rhombohedral CsKInBi (R3m, no. 160) (at p = 1 GPa) was studied in BLYP, where its average electron effective mass equals 0.52 mₑ.
BaCa3O4 (Pm-3m) (on the lattice of SrCa3O4) was studied in DFT-r2SCAN (remark: doubtful: two programs disagree under PBEsol), where its elastic constant C11 equals 276.5 GPa, its Poisson's ratio (Hill) equals 0.288 and its longitudinal sound velocity vl (polycrystalline) equals 7.220 km s⁻¹.
Within mBEEF, trigonal Sr₂ZnH₆ (P-3m1, no. 164) is found to have a calculated Eg^dir of 2.142 eV.
Within DFT-r2SCAN, rhombohedral Pb₇STe₆ (R-3m, no. 166) (at p = 4 GPa) is found to have a unit-cell parameter a of 4.452 Å, a c-axis lattice parameter of 76.13 Å, a ρ of 8.572 g/cm3, an average nearest-neighbor distance ⟨dNN⟩ of 3.131 Å, a d_min(Pb–first shell) of 2.972 Å and a maximum first-shell bond length around lead of 3.182 Å.
Within DFT-PBEsol, A15 V₃Au (Pm-3n, no. 223) is found to have a D(E) averaged from about 0.2 eV below to about 0.2 eV above EF of 1.761 states/eV per atom.
Within HSE06+D3, monoclinic C₄H₄FN₃O (P2₁/c, no. 14) (at p = 4 GPa) is found to have a maximum first-shell bond length around carbon of 1.412 Å and a volume strain εV of -14.66 %.
Au2CdSiS2Se2 (C2) was studied in DFT-PBEsol, where its bulk modulus K equals 41 GPa.
Within PET-MAD-S 1.6 (machine-learned potential), Chevrel-phase Mo₃Te₄ (-0.8% biaxial strain parallel to (11-20)) is found to have a mean atomic volume of 26.1 Å3/atom. Experiment gives unstrained Mo3Te4 (R-3) a volume of 24.94 Å³/atom (293 K, diffraction).
TiNi4Au (F-43m) (at 5 GPa) was studied in EAM (force field), where its mean atomic volume equals 12.6 Å3/atom.
trigonal CsPbInCl₆ (P312, no. 149) was studied in MACE-MPA-0 (machine-learned potential), where its elastic constant C44 equals 3.85 GPa, its Poisson's ratio (Hill) equals 0.320, its longitudinal sound velocity vl (polycrystalline) equals 2.175 km s⁻¹, its isotropic aggregate VS equals 1.120 km s⁻¹ and its θD^el equals 109.4 K.
monoclinic Cd₃PCl₃ (Pm, no. 6) (using the Cd₃AsCl₃ cell parameters) was studied in DFT-PBEsol, where its calculated Eg equals 1.21 eV. In experiments on unstrained Cd3PCl3 (phase not stated), the optical gap is 2.7 eV (UV-visible absorption).
SrCa3Ir2Ag2N2 (Cmmm) was studied in DFT-PBEsol, where its mean atomic volume equals 19.5 Å3/atom.
hexagonal ZrTe (P-6m2, no. 187) (+2.4% strain along the [11-20] axis, no transverse cell relaxation) was studied in r²SCAN-L, where its D(E) averaged from about 0.2 eV below to about 0.2 eV above EF equals 0.167 states/eV per atom, its average vF equals 2.721 10⁵ m/s, its total energy per atom referenced to zero strain equals 5.247 meV per atom and its uniaxial stress (+ tensile, − compressive) equals 2.980 GPa.
rhombohedral CaBi₂S₄ (R-3m, no. 166) was studied in N12-SX, where its calculated Eg^dir equals 2.033 eV.
Within PET-OMAD-S+D3(BJ) (machine-learned potential), tetragonal Ga₅P₂AsSb₂ (I-4m2, no. 119) is found to have an elastic constant C44 of 44.09 GPa, a Poisson's ratio (Hill) of 0.288, a HV (empirical estimate) of 5.025 GPa, a longitudinal sound velocity vl (polycrystalline) of 4.610 km s⁻¹, an isotropic aggregate VS of 2.514 km s⁻¹ and a θD^el of 293.6 K.
A15 V₃Sn (-1% biaxial strain parallel to (111)) was studied in r²SCAN-L, where its calculated Eg equals 0.00 eV. In the lab, unstrained V3Sn (Pm-3n) shows a band gap of 0 eV (a metal, no gap).